{"formula": "C2HgN2Se2", "sg": "P21/c", "case": "-3% uniaxial strain along [010], other dimensions held", "xc": "HSE06+D3", "calculated lowest direct band-gap energy E_dir [eV]": 3.358, "ΔE vs. the undeformed cell [meV/atom]": 1.300, "uniaxial stress σ (positive in tension) [GPa]": -0.465}
{"formula": "C10H8BrSb3O2", "sg": "P21/m", "xc": "TASK", "calculated lowest direct band-gap energy E_dir [eV]": 0.759}
{"formula": "Br6 In2 Rb1 Y1", "sg": "R3", "case": "+1.6% biaxial strain in the (10-10) plane, other dimensions held", "xc": "revPBE0", "calculated lowest direct band-gap energy E_dir [eV]": 5.088}
{"formula": "Bi2 Cs2 Pd1", "sg": "Cmcm", "xc": "TASK", "calculated lowest direct band-gap energy E_dir [eV]": 1.404}
{"formula": "BeCd5Te6", "sg": "P3m1", "xc": "HSE06", "calculated lowest direct band-gap energy E_dir [eV]": 1.695}
{"formula": "LaYTa2O8", "sg": "P2", "case": "+3.6% shear strain between [010] and [001]", "xc": "PBEsol", "calculated lowest direct band-gap energy E_dir [eV]": 4.110}
{"formula": "LiSr2AuO4", "sg": "P4/mmm", "xc": "GW (G0W0@LDA)", "calculated lowest direct band-gap energy E_dir [eV]": 3.189}
{"formula": "CsYHgSe3", "sg": "Cmcm", "case": "+1.5% uniaxial strain along [010]", "experiment": "unstrained CsYHgSe3 (Cmcm): band gap = 2.54 eV (single crystal, (001) face, single-crystal optical absorption)", "xc": "r2SCAN", "calculated lowest direct band-gap energy E_dir [eV]": 1.816}
{"formula": "Au1 Br2 Li1", "sg": "R-3m", "xc": "r²SCAN+D3(BJ)", "calculated lowest direct band-gap energy E_dir [eV]": 3.312}
{"formula": "In2GaAlO6", "sg": "Cm", "case": "+1% biaxial strain in the (010) plane", "xc": "PBE0@PBE", "calculated lowest direct band-gap energy E_dir [eV]": 4.153}
{"formula": "Cd5 Mg1 S6", "sg": "C222", "xc": "HSE06", "calculated lowest direct band-gap energy E_dir [eV]": 2.540, "direction-averaged hole mass mh (harmonic mean) [m_0]": 0.428}
{"formula": "Al1 As1 In3 P3", "sg": "P3m1", "case": "-2.25% biaxial strain in the (0001) plane", "xc": "DD-r²SCANH", "calculated lowest direct band-gap energy E_dir [eV]": 1.444}
{"formula": "Al6 As1 N5", "sg": "R3", "xc": "HSE06", "calculated lowest direct band-gap energy E_dir [eV]": 3.273, "modulus of rigidity (Hill average) [GPa]": 98.70, "Hill-averaged Young's modulus [GPa]": 248.2, "second-order elastic constant C11 [GPa]": 321.0, "second-order elastic constant C12 [GPa]": 118.3, "second-order elastic constant C13 [GPa]": 85.57}
{"formula": "elpasolite Cs2NaYBr6", "case": "+1.6% biaxial strain in the (001) plane, other dimensions held", "xc": "BLYP", "calculated lowest direct band-gap energy E_dir [eV]": 4.049}
{"formula": "Al1 As3 Ga2", "sg": "I-4m2", "case": "+1.2% biaxial strain in the (001) plane", "xc": "GW (G0W0@PBE)", "calculated lowest direct band-gap energy E_dir [eV]": 1.516}
{"formula": "cadmium metasilicate (CdSiO3)", "sg": "R-3", "experiment": "CdSiO3 (P21/c): band gap = 5.1 eV (powder, 10 K, synchrotron UV-VUV luminescence excitation edge)", "xc": "TPSSh", "calculated lowest direct band-gap energy E_dir [eV]": 3.614}
{"formula": "Ge3 S4 Se1 Te1", "case": "two-dimensional (2D) nanosheet", "xc": "LDA", "remark": "doubtful: the gap is so narrow that the bands may be crossed or inverted", "calculated lowest direct band-gap energy E_dir [eV]": 0.498}
{"formula": "K1 N2 Nb1", "sg": "Fd-3m", "case": "on the lattice of KVN2", "xc": "HSE06", "calculated lowest direct band-gap energy E_dir [eV]": 3.192}
{"formula": "Al1 N8 Sc1 Y6", "sg": "P2/m", "xc": "HSE06", "calculated lowest direct band-gap energy E_dir [eV]": 1.180}
{"formula": "Ca1 Cs2 S4 Zn2", "sg": "C2/m", "case": "+2% uniaxial strain along [010], other dimensions held", "xc": "HSE06", "calculated lowest direct band-gap energy E_dir [eV]": 3.564, "direction-averaged hole mass mh (harmonic mean) [m_0]": 0.981, "ΔE vs. the undeformed cell [meV/atom]": 2.172, "uniaxial stress σ (positive in tension) [GPa]": 1.259}
{"formula": "Ga1 In1 S1 Te1", "sg": "Ima2", "case": "at 1.5 GPa", "xc": "MGGAC", "calculated lowest direct band-gap energy E_dir [eV]": 0.700}
{"formula": "Ca1 Li1 P1", "sg": "P63/mmc", "xc": "r2SCAN", "calculated lowest direct band-gap energy E_dir [eV]": 1.954}
{"formula": "carbon ditelluride (CTe2)", "sg": "Pa-3", "xc": "DD-RSH-CAM", "calculated lowest direct band-gap energy E_dir [eV]": 2.751}
{"formula": "O11 Sr1 Ta4", "sg": "P6322", "case": "at 12 GPa", "xc": "HSE06", "calculated lowest direct band-gap energy E_dir [eV]": 5.474}
{"formula": "rhombohedral BiAlO3", "xc": "HSE06", "calculated lowest direct band-gap energy E_dir [eV]": 4.215, "direction-averaged hole mass mh (harmonic mean) [m_0]": 1.865}
{"formula": "Hf2 S5 Se1 Zr1", "sg": "Cm", "xc": "HSE12", "calculated lowest direct band-gap energy E_dir [eV]": 2.575}
{"formula": "Al1 As2 In1", "sg": "P3m1", "xc": "LDA", "calculated lowest direct band-gap energy E_dir [eV]": 0.442}
{"formula": "SrPbSn2O6", "sg": "I-42m", "case": "+1.5% biaxial strain in the (100) plane", "xc": "HSE06", "calculated lowest direct band-gap energy E_dir [eV]": 3.427, "median photon energy of the optical transitions [eV]": 8.932, "ΔE vs. the undeformed cell [meV/atom]": 5.244, "average in-plane stress (tensile positive) [GPa]": 4.319}
{"formula": "B1 Cu1 Hg1 Se4 Zn1", "sg": "I-4", "case": "+0.5% uniaxial strain along [100]", "xc": "LC-ωPBE", "calculated lowest direct band-gap energy E_dir [eV]": 5.797}
{"formula": "Br4 Pb1 Tl2", "sg": "C2/m", "case": "-3.6% uniaxial strain along [100]", "xc": "DD-r²SCANH", "remark": "doubtful: the cell may not be fully relaxed", "calculated lowest direct band-gap energy E_dir [eV]": 3.556}
{"formula": "C10H10O4S2", "sg": "P-1", "xc": "MGGAC", "calculated lowest direct band-gap energy E_dir [eV]": 3.631}
{"formula": "Cd4 S3 Se3 Sn2", "sg": "Cm", "case": "on the lattice of Pb4Sn2S3Se3", "xc": "HSE06", "remark": "doubtful: the cells may differ in a second way, such as a distortion that only some of them made, so their differences needn't come from the stated change", "calculated lowest direct band-gap energy E_dir [eV]": 1.305}